Calculated properties

Crystal, Symmetry, Case, expt., Functional, Remark, Magnetization M [Bohr magnetons per atom]
SrNi2O6, P-31m, -, -, rSCAN, -, 0.22
MnPb4, Fmmm, "+2% biaxial strain in (001), no Poisson relaxation", -, DFT (PBEsol), not the ground state, 0.00
CoPd, Pnma, -, "CoPd (alloy, Fm-3m): saturation moment per atom 1.165 μB (magnetic induction)", r²SCAN+rVV10, -, 1.18
Ir2VAl, Fm-3m, same cell size and shape as Mn2VAl, -, vdW-DF-cx, -, 0.36
TaRuPd4, F-43m, -, -, DFT (r2SCAN), -, 0.25
MnRh2Sb, I4/mmm, -, -, DFT (PBEsol), -, 1.04
Sr3Cu2Fe2O5S2, I4/mmm, "biaxial ε∥ = +1%, (001) plane", -, DFT (PBEsol), -, 0.53
Ba2FePtO6, Fm-3m, "biaxial ε∥ = -0.8%, (110) plane", -, DFT (PBEsol), -, 0.52
Ba3NiO4, R-3c, -, -, HSEsol, -, 0.25
Mn5Fe2Co3, P4/mmm, -, -, DFT (PBEsol), -, 1.79
HfMnIr2, Fm-3m, -, -, HSE03, -, 1.26
MgVCo4Ga2, P4/mmm, -, -, DFT (r2SCAN), -, 0.18
CoCuSn, I4mm, at 8 GPa, -, DFT (r2SCAN), -, 0.26
sodium manganese dioxide (NaMnO2), P2/c, "[001] axis strained by +1.5%, remaining dimensions unchanged", -, DFT (r2SCAN), -, 0.00
TaNbNiAl, F-43m, same cell size and shape as TaMoNiAl, -, r²SCAN+rVV10, -, 0.00
NpAs2, P4/nmm, -, -, DFT (r2SCAN), -, 1.01
C10H24Cu2N4O8, P-1, -, -, DFT-LDA, not the ground state, 0.00
ZnNiO2, Pmmm, -, -, PBEsol+U, -, 0.00
PdPt4Ni3, I4/mmm, -, -, DFT (PBEsol), doubtful, 0.46
VFeCoRh, Pmmm, -, -, DFT (PBEsol), -, 0.30
Mn4NiC2As, P-6m2, -, -, DFT (PBEsol), -, 1.03
Ru2Ge, P63/mmc, -, -, DFT (PBEsol), -, 0.26
Ba2VInAl2S8, P-42m, on the lattice of Sr2VInAl2S8, -, DFT-LDA, -, 0.14
manganese disulfide (MnS2), P42/mnm, -, -, hybrid DFT (HSE06), -, 0.00